First-principles data

Compound, Space group, Case, Method, Volume [Å³/atom], measured
C₁₆H₆S₆, "C2/c, No. 15", at 3 GPa, HSE06+D3(BJ), 11, "C16H6S6 (C2/c) at ambient pressure: volume = 12.73 Å³/atom (160 K, diffraction)"
Sn₄SSe₆Te, "P3m1, No. 156", +3% uniaxial strain along [11-20], rVV10, 28, -
MgInMnCl₆, "P312, No. 149", -, MACE-MPA-0 (machine-learned potential), 25, -
brownmillerite Sr2In2O5, Ima2, -1% uniaxial strain along [010], r²SCAN, 16, unstrained Sr2In2O5 (Ima2): volume = 15.46 Å³/atom (diffraction)
infinite-layer SrCuO2, P4/mmm, at 2 GPa, PBEsol, 13, -
CoAsS, Pmn21, -, PBEsol, 14, CoAsS (Pca21): volume = 14.49 Å³/atom (diffraction)
GaSb₃S₃Te₃, "Pm, No. 6", -1.5% uniaxial strain along [010], PET-OMat-S+D3(BJ) (machine-learned potential), 26, -
CsNa₂P, "Fm-3m, No. 225", -, LDA, 25, -
RbVBr₃, "P6₃/mmc, No. 194", +0.75% uniaxial strain along [1-100], r²SCAN, 31, unstrained RbVBr3 (P63/mmc): volume = 29.85 Å³/atom (diffraction)
CsPo, "F-43m, No. 216", -, PET-MAD-S 1.6 (machine-learned potential), 98, -
RhCuAl₄, "C2/m, No. 12", -, PBEsol, 14, -
Ti₄NiAg, "P4/mmm, No. 123", +2% biaxial strain in the (110) plane, HSE06, 16, -